First-principles data

La-Zn compound LaZn (Pm-3m); SevenNet-0 (machine-learned potential) (remark: without LO-TO splitting); ω<sub>max</sub>(Γ): 98 cm-1
Rb<sub>2</sub>PdC<sub>2</sub> (rubidium palladium carbide) (P-3m1); PBE; mean atomic volume: 27.3 A^3/atom; vs lab value: volume 26.30 Å³/atom (diffraction)
KBiHf<sub>2</sub>O<sub>6</sub> (potassium bismuth hafnium oxide) (Amm2), under biaxial strain of +1.5% in the (001) plane; PBE (remark: doubtful); strain energy: 5.458 meV/atom
BaSnTi2O6 (P4/mmm); PBEsol (remark: doubtful); harmonic mean of the directional hole effective masses: 0.845 m_e